Computed values

- W2Se3Te (P2/m), sheet, 2 layers: TASK ionization potential (IP) 4.4 eV
- orthorhombic MgSnO2(100) surface (No. 40), 14.5 Å thick: HISS (remark: doubtful: it includes the strain energy of another functional's geometry) surface energy σ 0.7 J/m²
- monoclinic VNi2Te3 (No. 11): r2SCAN+D3(BJ) electronic DOS in a window of about ±0.4 eV centered on the Fermi energy 0.594 states/eV per atom
- tetragonal Au5AgZn4 (No. 123): DFT-LDA (remark: doubtful: it includes the strain energy of another functional's geometry) formation energy per atom -0.2 eV/atom
- MnAu6Ag2 (C2/m), (100) surface, 8.6 Å film: MS-B86bl work function φ 4.5 eV
- trigonal MgZrSb2 (No. 164): PET-OMat-S (machine-learned potential) Hill shear modulus 24.90 GPa, aggregate Young's modulus Y (VRH) 65.66 GPa, C11 76.26 GPa, C12 45.07 GPa, C13 53.07 GPa, C33 95.06 GPa
- orthorhombic SrAu2AgGe(100) surface (No. 44), 8.8 Å thick: GGA-PBEsol work function φ 3.8 eV
- tetragonal MgSnN2(110) surface (No. 122), 8.5 Å thick: GGA-PBEsol surface energy σ 1.7 J/m²
- D022 VAl3 (I4/mmm), Cd substituting for V, 1 in 9: HSE electronic DOS in a window of about ±0.4 eV centered on the Fermi energy 0.177 states/eV per atom
- L21 TaCo2Al: optPBE-vdW electronic DOS in a window of about ±0.4 eV centered on the Fermi energy 0.520 states/eV per atom, near-EF spin polarization 2.70 %, maximum local spin moment 0.984 μB; vs experiment: ordered moment = 0.75 μB (for Co)
- Ti4Ag3AuZn8 (I4/mmm): GGA-PBEsol (remark: doubtful: the cell and its end members may not have kept one structure) energy of mixing ΔE_mix (reference states: TiAuZn2 and TiAgZn2, both in space group P4/mmm) 7.406 meV/atom
- trigonal La3RhAl3Ge2 (No. 157), neutral vacancy on the lanthanum sublattice, supercell of 27 atoms: rMGGAC electronic DOS in a window of about ±0.4 eV centered on the Fermi energy 0.340 states/eV per atom
- monoclinic Ba8Zn4N4SbAs2P (No. 8): r²SCAN electron band mass 1.03 m₀
- tetragonal SrPd2ZnGa (No. 119), neutral vacancy on the zinc sublattice, supercell of 25 atoms: r²SCAN electronic DOS in a window of about ±0.4 eV centered on the Fermi energy 0.421 states/eV per atom
- tetragonal Np2Pt2In (No. 127): GGA-PBEsol (remark: not the ground state) lattice parameter a 7.630 angstrom, lattice constant c 3.653 angstrom
- trigonal SrPbTeO6 (No. 149), neutral hydrogen interstitial defect, supercell of 27 atoms: r²SCAN largest displacement of a host atom 0.410 angstrom
- rhombohedral Hf5Al2N3 (No. 166), neutral vacancy on the nitrogen sublattice (site 1 of 2), 40 atoms per supercell, pure elements as reference: r2SCAN+SOC (remark: doubtful: it includes the strain energy of another functional's geometry) energy of formation 4.7 eV
- orthorhombic WIrRh2 (No. 38), molybdenum dopant on a tungsten site (site 2 of 2), 1 in every 8 substituted: r²SCAN electronic DOS in a window of about ±0.4 eV centered on the Fermi energy 0.661 states/eV per atom
- tetragonal Ba4SnS5 (No. 87): HSE onset energy of strong light absorption (abs. coeff. 10/μm) 2.252 eV, real refractive index (589 nm) 2.946, real refractive index (193 nm) 2.047, Im(ñ) at 193 nm 1.011
- monoclinic Na3AgAu2C6 (No. 12): GGA-PBEsol isotropic aggregate VP 3.999 km s⁻¹, transverse elastic wave velocity in the polycrystal 2.184 km s⁻¹, Debye temperature from elastic constants 276.9 K
- monoclinic InCrGaF6 (No. 5), neutral vacancy on the fluorine sublattice (site 1 of 3), supercell of 27 atoms: PBEsol+DMFT maximum PM-phase persistent d-shell moment 3.942 μB, highest instantaneous on-site magnetic moment of the d electrons 3.967 μB
- trigonal Hf3NbAl2 (No. 164): HSE calculated electronic band gap 0.0 eV
- monoclinic Sb2AsS2 (No. 12), chromium dopant on an antimony site (3-fold site), 1 in every 12 substituted: rVV10 substitution energy 0.9 eV
- triclinic BaAu11Zn (No. 2), neutral vacancy on the gold sublattice (next to 11 Au, 1 Ba and 1 Zn), supercell of 26 atoms: AM05 electronic DOS in a window of about ±0.4 eV centered on the Fermi energy 0.271 states/eV per atom